CH6N4O4 (P21/c): calculated and measured properties

Volume
- calculated, r²SCAN+D3(BJ): 8.575 Å³/atom
- calculated, PBEsol+D3: 8.003 Å³/atom
- calculated, PET-MAD-S 1.6+D3(BJ) (machine-learned potential): 8.599 Å³/atom
- calculated, HSE06+D3: 8.76 Å³/atom
- calculated, r²SCAN+D4: 8.612 Å³/atom
- calculated, rVV10: 8.733 Å³/atom
- expt.: 9.09 Å³/atom (296 K, diffraction)